Computed values

When MoTe2 (1T' (monoclinic), P21/m) is measured, the work function is 4.5 eV (film, UPS). Within PBE+D3(BJ), a 2D sheet of MoTe2 (molybdenum(IV) telluride) (P21/m) (2 layers thick) is found to have an electron work function of 4.44 eV.